First-principles data

According to MACE-MPA-0 (machine-learned potential), Ga5AlB2N8 (space group P3m1, #156) (at 3 GPa) has an atomic volume of 9.9 Å^3/atom.
At the rev-vdW-DF2 level, niobium tin platinum selenide (NbSnPtSe6) (space group R3, #146) (at 1 GPa) shows a N(E) within ~0.2 eV of EF of 0.489 states/eV per atom.
According to MACE-MPA-0 (machine-learned potential), Cd2MgSbBi (space group Cmc21, #36) (remark: without LO-TO splitting) has a highest phonon wavenumber at q = 0 (without LO–TO splitting) of 174 cm⁻¹.
At the rev-vdW-DF2 level, Sn3Nb2SSe9 (space group P3m1, #156) shows a formation energy per atom of -0.51 eV/atom.
At the HSE level, LuZnPO (space group R-3m, #166) (+2.4% uniaxial deformation along [0001]) shows an atomic volume of 16.2 Å^3/atom.
In experiments on C6H5ClN2 (P-1), the volume is 12.61 Å³/atom (123 K, diffraction). At the r²SCAN+D4 level, C6H5ClN2 (space group P-1, #2) shows an atomic volume of 11.4 Å^3/atom.
At the mBJ level, AgCNSe (space group Pnnm, #58) (+1.2% (010) biaxial strain) shows a calculated Eg^dir of 3.362 eV.
According to LDA (VWN), MoTlOF2 (space group Imma, #74) (C2/m ordered phase) has a N(E) within ~0.4 eV of EF of 0.450 states/eV per atom.
At the PET-OMat-S (machine-learned potential) level, lithium scandium selenide (LiScSe2) (space group P3m1, #156) shows a lowest Γ-point phonon frequency excluding acoustic modes (imaginary reported as negative) of 103.0 cm⁻¹.
According to GGA-PBEsol, copper cobalt oxide (Cu2CoO3) (space group Pmmn, #59) (remark: doubtful) has an optical reflectivity at a wavelength of 589 nm of 37.58 %, an index of refraction at 589 nm of 2.152, an extinction coefficient k at 589 nm of 1.964, an index of refraction at 193 nm of 1.810 and an extinction coefficient k at 193 nm of 1.236.
Experimentally, unstrained TiPt (Pm-3m) has a volume of 16.26 Å³/atom (diffraction). At the WC level, B19 TiPt (space group Pmma, #51) (+1.5% uniaxial deformation along [010]) shows an atomic volume of 15.3 Å^3/atom.
According to HSE, Li2MnGeSe4 (space group I-42m, #121) has a formation energy per atom of -0.94 eV/atom.